First-principles data

revPBE gives ilmenite-type CoTiO3 a lattice parameter a of 5.103 Å and a c-axis length of 14.115 Å. When it is measured, a = 5.066, c = 13.918 Å (ilmenite type, 298 K, X-ray diffraction).
DFT-HSE06 gives ScAu (space group Pm-3m) a lattice parameter a of 3.393 Å. In experiments on it, a = 3.37 Å (diffraction).
BEEF-vdW predicts that vacancy-ordered double perovskite Rb2TeBr6 (space group Fm-3m) has a lattice parameter a of 11.198 Å. When it is measured, a = 10.713 Å (X-ray diffraction).
DFT-PBEsol gives TlHgCl3 (space group No. 62) a lattice parameter a of 9.125 Å, a length of lattice vector b of 4.294 Å and a c-axis length of 13.888 Å. Experiment gives it a = 9.16, b = 4.355, c = 14.04 Å (powder X-ray diffraction, on the paper's own axes).
B3LYP gives Heusler Rh2MnSn (space group Fm-3m) a lattice parameter a of 6.349 Å. Experimentally, it has a = 6.252 Å (L21, 298 K).
SCAN predicts that NaGe3P3 (space group No. 26) has a lattice parameter a of 3.626 Å, a length of lattice vector b of 8.364 Å and a c-axis length of 10.412 Å. When it is measured, a = 3.628, b = 8.407, c = 10.332 Å (93 K, diffraction, on the paper's own axes).
DFT (LDA) gives klockmannite CuSe a lattice parameter a of 3.909 Å and a c-axis length of 16.976 Å. In experiments on it, a = 3.939, c = 17.25 Å (powder, X-ray diffraction).
DFT-PBE gives orthorhombic PrScO3 a lattice parameter a of 5.848 Å, a length of lattice vector b of 8.112 Å and a c-axis length of 5.644 Å. Experiment gives it a = 5.78, b = 8.024, c = 5.607 Å (orthorhombic perovskite, Pnma setting, powder X-ray diffraction, on the paper's own axes).
optB88-vdW gives marcasite FeTe2 (space group No. 58) a lattice parameter a of 5.290 Å, a length of lattice vector b of 6.286 Å and a c-axis length of 3.897 Å. Experimentally, FeTe2 (Pnnm) has a = 5.29, b = 6.27, c = 3.86 Å (on the paper's own axes).
r²SCAN+rVV10 gives fcc Sr a lattice parameter a of 6.080 Å. Experimentally, it has a = 6.085 Å (α, fcc, 298 K).
DFT-PBE gives Na3MoO4Cl (space group No. 129) a lattice parameter a of 7.593 Å and a c-axis length of 5.402 Å. Measurements on it find a = 7.494, c = 5.341 Å (296 K, diffraction).
DFT-PBE predicts that chalcopyrite CuInTe2 has a lattice parameter a of 6.295 Å and a c-axis length of 12.643 Å. Experimentally, it has a = 6.2, c = 12.44 Å.